When tetragonal Al2BiLuO6 (space group No. 123) is calculated with rev-vdW-DF2, the volume per atom is 10.3 Å³ per atom.
We ran PET-OMat-S (machine-learned potential) on tetragonal GaLiCo4Ge2 (space group No. 123) and found that its volume per atom is 11.5 Å³ per atom.
When trigonal Al2Cr3HfC2 (space group No. 156) is calculated with LDA, the volume per atom is 11.8 Å³ per atom.
We ran GGA-PBEsol on monoclinic Cu2SiS3 and found that its volume per atom is 17.0 Å³ per atom.
We ran HSE12s on rhombohedral UNaO4 (space group No. 166) (+2.4% biaxial strain in the (0001) plane) and found that its volume per atom is 13.5 Å³ per atom. When unstrained UNaO4 (R-3m) is measured, the volume is 13.28 Å³/atom (diffraction).
When Ru3Co2 (space group I4/mmm) (-1.2% uniaxial strain along [001]) is calculated with GGA-PBEsol, the volume per atom is 12.1 Å³ per atom.
We ran GGA-PBEsol on orthorhombic Ni5PdCo (space group No. 44) and found that its volume per atom is 11.1 Å³ per atom.
When tetragonal Mo3Nb2Ta (space group No. 139) is calculated with GGA-PBEsol, the volume per atom is 16.3 Å³ per atom.